Benchmark for C8H9IO2 (Cmc21)

Volume: experiment: 11.51 Å³/atom (296 K, diffraction) | calculated: r²SCAN+rVV10 10.72 Å³/atom